Computed values

At the r2SCAN level, Mn₂NiPt (Pmmm) shows a heat of formation of -0.5 eV/atom.
Experiment gives ZnSiAs2 (I-42d) a smallest direct gap of 2.12 eV (chalcopyrite, 300 K, A transition, pseudodirect material). According to HSE06, chalcopyrite zinc silicon arsenide has a theoretical lowest direct bandgap of 1.77 eV.
At the diffusion Monte Carlo on cohesion (with LDA's fixed nodes, against r²SCAN) level, LiSb3O4Br2 (Amm2) shows a diffusion Monte Carlo correction to the cohesive energy of -0.03 eV/atom.
At the r²SCAN+rVV10 level, ReF5 (I4/m) shows a maximum magnetic moment on an individual atom of 0.84 Bohr magnetons, a magnetic polarization J of 0.00 T and an energy gain of the FM state over the most stable alternative spin configuration of -70.4 meV per magnetic atom.
At the r2SCAN level, Zr₅IrSb₃ (P6₃/mcm) shows a magnetic moment per atom of 0.0 μB per atom.
At the r2SCAN level, La₃PbB (Pm3̄m) shows a heat of formation of -0.4 eV/atom.
According to r2SCAN, Na₂SnS₃ (P2₁) has a heat of formation of -1.0 eV/atom.
In the lab, CsMn2P2 (I4/mmm) shows a volume of 23.87 Å³/atom (diffraction). At the r²SCAN+rVV10 level, CsMn₂P₂ (I4/mmm) shows an average volume per atom of 24 Å³ per atom.
According to HSE06, HfZnGeO (P4/nmm) has an average volume per atom of 15 Å³ per atom.
According to r2SCAN, W₃O₈ (Cmmm) has a shear modulus G of 143 GPa and a Young modulus of 368 GPa.
Experimentally, Ca3(PO4)2 (β (low-temperature form), R3c) has a formation enthalpy of -984.9 kcal/mol, or -3.285 eV/atom (298 K). At the r²SCANh level, gamma-tricalcium phosphate shows a heat of formation of -3.1 eV/atom.
In experiments on ZnTe (P63mc), the band gap is 2.3 eV (nanostructure, micro-photoluminescence of single nanowires at room temperature). According to HSE06, hexagonal zinc telluride (P6₃mc) has a theoretical lowest direct bandgap of 2.26 eV.
At the r²SCAN+U+rVV10 level, CaY₅CoI₁₀ (P1) shows a maximum magnetic moment on an individual atom of 1.34 Bohr magnetons, a magnetic polarization J of 0.00 T and an energy gain of the FM state over the most stable alternative spin configuration of -3.4 meV per magnetic atom.
According to r2SCAN, PdSe2 (Pa-3) has a heat of formation of -0.3 eV/atom.
At the r2SCAN level, EuCr2Os4Si2 (I4/mmm) shows a maximum magnetic moment on an individual atom of 6.59 Bohr magnetons, a magnetic polarization J of 0.37 T and an abs((N_↑ − N_↓)/(N_↑ + N_↓)) at E_F of 13 %.
At the r2SCAN level, Th13Co8Au6Sn13 (R3) shows a magnetic moment per atom of 0.0 μB per atom.
According to r2SCAN, BaSrRu₂O₆ (I4/mmm) has a heat of formation of -2.0 eV/atom.
According to r²SCAN+U+rVV10, Pb₅Fe₂O₇Cl₂ (I4/mmm) has a heat of formation of -1.4 eV/atom.
In experiments on AgI (phase not stated), the cohesive energy is 453.23 kJ/mol (298 K). At the diffusion Monte Carlo on cohesion (with LDA's fixed nodes) level, silver iodide (Fm3̄m) shows a diffusion Monte Carlo cohesive energy of 2.35 eV/atom.
According to r2SCAN, Ce₂MgNi₂ (P4/mbm) has an average volume per atom of 20 Å³ per atom.
At the r2SCAN level, MgVMnH₆ (F4̄3m) shows a theoretical VBM–CBM gap of 0.2 eV.
According to optB86b-vdW, Th2ONTe2 (Immm) has a magnetic moment per atom of 0.0 μB per atom.
According to r2SCAN, GdAgZnP₂ (P3m1) has a shear modulus G of 40 GPa and a Young modulus of 103 GPa.
According to r2SCAN, Cu₂ZnGa₂S₅ (C222) has an average volume per atom of 19 Å³ per atom.